Calculated properties

RbIrSe2 (R-3m) by PET-OMat-S+D3(BJ) (machine-learned potential) → G_Hill 34.21 GPa, VRH-averaged elastic modulus E 86.08 GPa, elastic constant C11 138.6 GPa, elastic constant C12 34.91 GPa, elastic constant C13 36.38 GPa, elastic constant C33 69.11 GPa
tetragonal AlGa2ZnCa (I-4m2) by PET-OMAD-S (machine-learned potential) → G_Hill 37.52 GPa, VRH-averaged elastic modulus E 93.39 GPa, elastic constant C11 102.0 GPa, elastic constant C12 34.92 GPa, elastic constant C13 37.35 GPa, elastic constant C33 128.8 GPa
rhombohedral PdMg2Sr (R3m) by SevenNet-l3i5 (machine-learned potential) → G_Hill 14.62 GPa, VRH-averaged elastic modulus E 38.28 GPa, elastic constant C11 59.64 GPa, elastic constant C12 27.85 GPa, elastic constant C13 20.81 GPa, elastic constant C33 46.63 GPa
rock-salt PbSe (Fm-3m) by LDA → G_Hill 32.39 GPa, VRH-averaged elastic modulus E 82.13 GPa, elastic constant C11 153.0 GPa, elastic constant C12 11.92 GPa, elastic constant C44 18.07 GPa, Poisson's ratio from the Hill-averaged bulk and shear moduli 0.268; vs experimental value: shear modulus = 26.2 GPa (isotropic average of measured elastic constants), Young's modulus = 64.8 GPa, C11 = 123.7 GPa (300 K), C12 = 19.3 GPa (rock salt, 298 K), C44 = 16.42 GPa (rock salt, 195.8 K), Poisson's ratio = 0.28
trigonal CuPdV2S4 (P-3m1) by PET-MAD-S 1.6 (machine-learned potential) → G_Hill 44.68 GPa, VRH-averaged elastic modulus E 117.9 GPa, elastic constant C11 169.9 GPa, elastic constant C12 48.51 GPa, elastic constant C13 52.68 GPa, elastic constant C33 403.1 GPa
tetragonal ZnPt3V2 (P4/mmm) by SevenNet-l3i5 (machine-learned potential) → G_Hill 70.76 GPa, VRH-averaged elastic modulus E 190.7 GPa, elastic constant C11 340.8 GPa, elastic constant C12 151.0 GPa, elastic constant C13 165.4 GPa, elastic constant C33 249.6 GPa
rhombohedral Zn2Hg3S5 (R3m) by PBEsol → G_Hill 20.26 GPa, VRH-averaged elastic modulus E 55.05 GPa, elastic constant C11 91.40 GPa, elastic constant C12 46.65 GPa, elastic constant C13 48.66 GPa, elastic constant C33 119.3 GPa
tetragonal Mg2Na2PAs (P4mm) by PET-MAD-S 1.6 (machine-learned potential) → G_Hill 29.71 GPa, VRH-averaged elastic modulus E 71.45 GPa, elastic constant C11 90.73 GPa, elastic constant C12 5.06 GPa, elastic constant C13 21.02 GPa, elastic constant C33 84.93 GPa